Computed values

- Ag2CS3 in P2_1/m, monoclinic: r2SCAN+D4 atomic volume 20.2 Å³/atom
- CdZn3S3Te in Cm, monoclinic, -1.5% uniaxial strain along [100]: HSE06 hybrid DFT atomic volume 23.3 Å³/atom
- lithium magnesium nitride (LiMgN) in F-43m, cubic: DFT (PBEsol) atomic volume 10.2 Å³/atom
- ZrTi3S8 in P1: r2SCAN meta-GGA atomic volume 18.6 Å³/atom
- Ba2LaNbO6 in C2/m, monoclinic: LC-ωPBE atomic volume 16.0 Å³/atom [experiment: volume 16.10 Å³/atom (diffraction)]
- Cs4ZnSb2 in R-3m: DFT (PBEsol) atomic volume 50.8 Å³/atom
- CuHg2GaSe3S in P1: PET-OMAD-S (machine-learned potential) atomic volume 23.9 Å³/atom
- Lu3TlC in Pm-3m: rev-vdW-DF2 atomic volume 21.3 Å³/atom
- ScIn2Al in P4/mmm, tetragonal: optB88-vdW atomic volume 21.4 Å³/atom
- BaMoF6 in R-3m: HSE06 hybrid DFT atomic volume 15.2 Å³/atom
- GaAl2PAs2 in P3m1: DFT (PBEsol) atomic volume 22.0 Å³/atom
- InAl2NP2 in Imm2, orthorhombic: r2SCAN meta-GGA atomic volume 18.3 Å³/atom
- CaSe2 in C2/c, monoclinic: vdW-DF3-opt2 atomic volume 25.2 Å³/atom
- hexagonal ZrO in P-62m: DFT (PBEsol) atomic volume 12.6 Å³/atom [experiment: ZrO (Fm-3m): volume 12.33 Å³/atom (diffraction)]
- HgZn4Te5 in P3m1, trigonal: DFT (PBEsol) atomic volume 29.2 Å³/atom
- AgTlI2 in I4/mcm, tetragonal, at 3 GPa: PET-OMat-S (machine-learned potential) atomic volume 31.2 Å³/atom [experiment: AgTlI2 (I4/mcm) at ambient pressure: volume 33.30 Å³/atom (diffraction)]
- KAlSi in P6_3/mmc, hexagonal: revPBE0 atomic volume 29.0 Å³/atom
- Ti2Ta3 in C2/m, monoclinic: HSE06 hybrid DFT atomic volume 17.8 Å³/atom
- PbSWO6 in P3, trigonal: rMS-RPBEl atomic volume 15.9 Å³/atom
- LaScO4 in Cm, monoclinic: LC-ωPBE+SOC atomic volume 12.9 Å³/atom
- Ga3AlNSb3 in Pm: HSE06 hybrid DFT atomic volume 23.2 Å³/atom
- MoRuP in P-62m, hexagonal: r2SCAN+rVV10 atomic volume 13.5 Å³/atom
- CsTlGeCl5Br in Imm2, orthorhombic: DFT (PBEsol) atomic volume 28.2 Å³/atom
- Cd5ZnSSe5 in R3, rhombohedral, +0.5% biaxial strain in the (0001) plane: r2SCAN+rVV10 atomic volume 26.9 Å³/atom
- ZnHOF in R3m, rhombohedral, started as Cm: r2SCAN+D3(BJ)-ATM atomic volume 10.0 Å³/atom [experiment: ZnHOF (Pnma): volume 9.38 Å³/atom (diffraction)]
- K2CdGeO4 in I-4: BEEF-vdW atomic volume 17.8 Å³/atom
- Pd2AuCu2 in C2/m, monoclinic: rev-vdW-DF2 atomic volume 14.4 Å³/atom
- YHOSe in P21/m, -3% biaxial strain in the (001) plane: MACE-MPA-0+D3(BJ) (machine-learned potential) atomic volume 16.0 Å³/atom
- In3GaAl2As6 in P3m1, trigonal: r2SCAN+D4 atomic volume 25.4 Å³/atom
- MgCdZnTe3 in P2, monoclinic: AM05 atomic volume 28.5 Å³/atom
- Fe3Pt2Pd in P4/mmm, tetragonal: HSE06 hybrid DFT atomic volume 14.2 Å³/atom
- Cs2NaTaSe4 in I-42m, tetragonal: optB88-vdW atomic volume 35.4 Å³/atom